DFT results

We ran HISS on CdZn4SeTe4 (space group R3m) (+1.2% biaxial strain in the (10-10) plane) and found that its calculated E$_g$ (direct) is 1.495 eV, its ΔE vs. the undeformed cell is 2.393 meV/atom and its average in-plane stress (σ$_{xx}$ + σ$_{yy}$)/2 (tensile > 0) is 1.113 GPa.
We ran evGW@r²SCAN on ordered In$_{0.25}$Al$_{0.75}$P$_{0.5}$Sb$_{0.5}$ (space group Cm) and found that its calculated E$_g$ (direct) is 1.951 eV.
We ran r²SCAN+rVV10 on ordered SnSe$_{1.75}$S$_{0.25}$ (space group Cm) and found that its calculated E$_g$ (direct) is 0.896 eV.
We ran HSE06 on Pb$_4$MgS$_4$Se (space group R$\bar{3}$m) and found that its calculated E$_g$ (direct) is 1.033 eV.
When Ga$_4$Al$_2$P$_3$As$_3$ (space group P$\bar{4}$m2) (+1.5% uniaxial strain along [100]) is calculated with PBEsol+D3(BJ), the calculated E$_g$ (direct) is 1.272 eV.
We ran HSE06 on ordered In$_{0.25}$Ga$_{0.75}$P$_{0.75}$Sb$_{0.25}$ (space group P3m1) (+0.8% biaxial strain in the (11-20) plane) and found that its calculated E$_g$ (direct) is 0.310 eV, its ΔE vs. the undeformed cell is 1.509 meV/atom and its average in-plane stress (σ$_{xx}$ + σ$_{yy}$)/2 (tensile > 0) is 1.261 GPa.
When ZrSi$_5$N$_8$ (space group R$\bar{3}$m) is calculated with GLLB-SC, the calculated E$_g$ (direct) is 3.546 eV.
When alpha-silver gallium oxide (-1% uniaxial strain along [11-20]) is calculated with DD-r²SCANH, the calculated E$_g$ (direct) is 3.886 eV. Measurements on unstrained AgGaO2 (Pna21) find a band gap of 2.2 eV (powder).
We ran HSE06 on LaScCu2O2Te2 (space group No. 99) and found that its calculated E$_g$ (direct) is 1.822 eV.
When rhombohedral BiFeO3 (space group R3c) (+2% biaxial strain in the (10-10) plane, other dimensions held) is calculated with HSE06, the calculated E$_g$ (direct) is 3.673 eV, the largest local spin magnetic moment μ$_{spin}$ is 4.069 μB, the ΔE vs. the undeformed cell is 5.818 meV/atom and the average in-plane stress (σ$_{xx}$ + σ$_{yy}$)/2 (tensile > 0) is 3.558 GPa. Experimentally, unstrained BiFeO3 (perovskite, R3c) has an ordered moment of 3.7 μB (for Fe, neutron diffraction).
When SNF (space group P-421c) (at 1 GPa) is calculated with DD-r²SCANH, the calculated E$_g$ (direct) is 6.753 eV.
We ran HSE06 on ordered ZnSn$_{0.5}$Si$_{0.5}$N$_2$ (space group I$\bar{4}$) (+2% biaxial strain in the (001) plane) and found that its calculated E$_g$ (direct) is 2.836 eV.
We ran PBEsol on Al3BP4 (space group R3m) (on the lattice of Al3BAs4) and found that its calculated E$_g$ (direct) is 0.825 eV.
We ran LAK on antiperovskite Mg3NAs (space group Pm-3m) (at 5 GPa) and found that its calculated E$_g$ (direct) is 2.089 eV.
When BeCdHgSe$_3$ (beryllium cadmium mercury selenide) (space group P3m1) (on the lattice of BeCdHgS3) is calculated with HSE06, the calculated E$_g$ (direct) is 1.549 eV.
We ran r²SCAN+D4 on zinc-blende GaSb (space group F-43m) (-1% biaxial strain in the (001) plane) and found that its calculated E$_g$ (direct) is 0.529 eV. When unstrained GaSb (ZnS type, F-43m) is measured, the band gap is 0.7 eV (298 K).
When AlBN$_2$ (space group Pmn2$_1$) (+3% biaxial strain in the (100) plane, other dimensions held) is calculated with PBEsol, the calculated E$_g$ (direct) is 4.316 eV.
When Bi1 Li2 Rb1 (space group No. 160) is calculated with HSE06 (remark: doubtful), the calculated E$_g$ (direct) is 0.523 eV.
We ran HSE06 on MgHe2TiF6 (space group Fm-3m) and found that its calculated E$_g$ (direct) is 6.912 eV.
When ZrSiC$_2$ (space group R3m) is calculated with HSE06, the calculated E$_g$ (direct) is 1.767 eV.
We ran revM06 on ordered Ga$_{0.5}$Al$_{1.5}$NP (space group Pm) (+4.5% uniaxial strain along [001]) and found that its calculated E$_g$ (direct) is 2.904 eV.
When Mg$_2$PtO$_4$ (magnesium platinum oxide) (space group Cmmm) is calculated with GW (G₀W₀@HSE06), the calculated E$_g$ (direct) is 4.753 eV.
When ordered Al$_{0.125}$In$_{0.75}$Ga$_{0.125}$N (space group P3m1) (on the lattice of ScIn6GaN8) is calculated with HSE06, the calculated E$_g$ (direct) is 1.000 eV.
We ran AM05 on zinc-blende GaN (space group F-43m) and found that its calculated E$_g$ (direct) is 1.806 eV. As measured, it has a band gap of 3.3 eV (zincblende, low temperature).
When Cu2InAlO4 (space group P2/m) is calculated with mBJ, the calculated E$_g$ (direct) is 1.437 eV.
We ran r²SCAN on ordered Pb$_2$PI$_{0.5}$Br$_{0.5}$ (space group P2/m) (on the lattice of Ba4P2IBr) (remark: doubtful: the gap is so narrow that the bands may be crossed or inverted) and found that its calculated E$_g$ (direct) is 0.165 eV.
When CsKAuP (space group P21/m) (at 4 GPa) is calculated with B3LYP, the calculated E$_g$ (direct) is 1.829 eV.
We ran HSE06 on silver aluminum telluride (AgAlTe$_2$) (space group R$\bar{3}$m) and found that its calculated E$_g$ (direct) is 1.516 eV. When AgAlTe2 (chalcopyrite, I-42d) is measured, the band gap is 2.2 eV.
When cadmium gallate (CdGa$_2$O$_4$) (space group P$\bar{4}$2m) is calculated with r²SCAN, the calculated E$_g$ (direct) is 2.005 eV. Experimentally, CdGa2O4 (Fd-3m) has a band gap of 3.5 eV (powder, diffuse reflectance).
We ran LAK on AgInSe$_2$O$_8$ (space group C2/m) and found that its calculated E$_g$ (direct) is 1.865 eV.
We ran r²SCAN+D3(BJ)-ATM+SOC on LaLu$_3$N$_2$Se$_2$F$_2$ (space group Cm) (-1% biaxial strain in the (010) plane) and found that its calculated E$_g$ (direct) is 2.310 eV.
We ran RS-DDH on Rb$_2$KTlCl$_4$ (rubidium potassium thallium chloride) (space group P2/m) and found that its calculated E$_g$ (direct) is 6.677 eV.